Calculated properties

r²SCANh run on Ga3O3N [R-3m, No. 166] finished: atomic volume = 10 Å^3/atom
r2SCAN run on EuPtGe3 [I4mm] finished: atomic volume = 20 Å^3/atom [measured: volume 20.05 Å³/atom (293 K, diffraction)]
r2SCAN run on LiBeAs [P6_3mc, No. 186] finished: atomic volume = 13 Å^3/atom [measured: LiBeAs (P4/nmm): volume 14.57 Å³/atom (diffraction)]
r2SCAN run on FeBe2H6 [P-31m] finished: atomic volume = 6 Å^3/atom
PBE run on MoS2Cl3 [P-1, No. 2] finished: atomic volume = 28 Å^3/atom
r2SCAN run on corundum-type thulium sesquisulfide finished: atomic volume = 24 Å^3/atom [measured: volume 24.11 Å³/atom (diffraction)]
HSE06 run on Na2H2F3(HF2) [Amm2, No. 38] finished: atomic volume = 12 Å^3/atom
r²SCANh run on AgCuS (copper silver sulfide) [Cmcm, No. 63] finished: atomic volume = 19 Å^3/atom [measured: volume 18.00 Å³/atom (diffraction)]
r2SCAN run on CsCoO2 [Fd-3m, No. 227] finished: atomic volume = 18 Å^3/atom
PBE run on BaSiF6 (barium silicofluoride) [F-43m, No. 216] finished: atomic volume = 17 Å^3/atom [measured: BaSiF6 (R-3m): volume 13.08 Å³/atom (diffraction)]
r²SCAN+rVV10 run on Lu2NCl2 [P-3m1] finished: atomic volume = 19 Å^3/atom
PBE run on NdSeCl [P-62m] finished: atomic volume = 24 Å^3/atom
r²SCAN+rVV10 run on PtSi2As2 [Cc] finished: atomic volume = 18 Å^3/atom
r2SCAN run on Zr2CoH5 [I4cm, No. 108] finished: atomic volume = 8 Å^3/atom [measured: Zr2CoH5 (P4/ncc): volume 8.40 Å³/atom (diffraction)]
r2SCAN run on CaBePN3 [Cc, No. 9] finished: atomic volume = 10 Å^3/atom
r2SCAN run on TaBe2 [Fd-3m] finished: atomic volume = 11 Å^3/atom